alpha-Sr3(PO4)2 (R-3m) by optB88-vdW -> G (polycrystalline average) 48.6 GPa, aggregate Young's modulus 125 GPa, isotropic Poisson's ratio 0.282, single-crystal elastic constant C11 156 GPa, single-crystal elastic constant C12 63.8 GPa, single-crystal elastic constant C13 55.2 GPa
YAlO3 (Pnma) by MS2 -> G (polycrystalline average) 123 GPa, aggregate Young's modulus 308 GPa, isotropic Poisson's ratio 0.252, single-crystal elastic constant C11 310 GPa, single-crystal elastic constant C12 135 GPa, single-crystal elastic constant C13 130 GPa
scheelite-type ZrGeO4 by SCAN -> G (polycrystalline average) 97.6 GPa, aggregate Young's modulus 257 GPa, isotropic Poisson's ratio 0.314, single-crystal elastic constant C11 422 GPa, single-crystal elastic constant C12 180 GPa, single-crystal elastic constant C13 141 GPa
CoF2 (P42/mnm) by r²SCAN+U -> G (polycrystalline average) 31.4 GPa, aggregate Young's modulus 86.3 GPa, isotropic Poisson's ratio 0.376, single-crystal elastic constant C11 124 GPa, single-crystal elastic constant C12 113 GPa, single-crystal elastic constant C13 93.8 GPa; vs lab value: shear modulus 37.71 GPa (rutile, 298 K, Hill average from single-crystal elastic constants, ultrasonic pulse), Poisson's ratio 0.347 (rutile, 298 K, Hill average from single-crystal elastic constants, ultrasonic pulse)
orthorhombic Ni2Si by r²SCAN+rVV10 -> G (polycrystalline average) 74.9 GPa, aggregate Young's modulus 202 GPa, isotropic Poisson's ratio 0.348, single-crystal elastic constant C11 267 GPa, single-crystal elastic constant C12 166 GPa, single-crystal elastic constant C13 160 GPa; vs lab value: Young's modulus 160.88 GPa
spinel ZnCr2O4 by HSEsol -> G (polycrystalline average) 84.1 GPa, aggregate Young's modulus 223 GPa, isotropic Poisson's ratio 0.327, single-crystal elastic constant C11 302 GPa, single-crystal elastic constant C12 171 GPa, single-crystal elastic constant C13 171 GPa
YB6 (Pm-3m) by vdW-DF3-opt2 -> G (polycrystalline average) 78.6 GPa, aggregate Young's modulus 205 GPa, isotropic Poisson's ratio 0.305, single-crystal elastic constant C11 468 GPa, single-crystal elastic constant C12 29.4 GPa, single-crystal elastic constant C13 29.4 GPa; vs lab value: Young's modulus 383 GPa
LiF (Fm-3m) by r²SCAN+rVV10 -> G (polycrystalline average) 60.2 GPa, aggregate Young's modulus 145 GPa, isotropic Poisson's ratio 0.200, single-crystal elastic constant C11 147 GPa, single-crystal elastic constant C12 46.9 GPa, single-crystal elastic constant C13 46.9 GPa; vs lab value: shear modulus 51.5 GPa (isotropic-solid value), Young's modulus 116 GPa (cubic, polycrystal, 293 K), Poisson's ratio 0.225, C11 114.4 GPa (298 K, ultrasonic pulse superposition), C12 48 GPa (single crystal)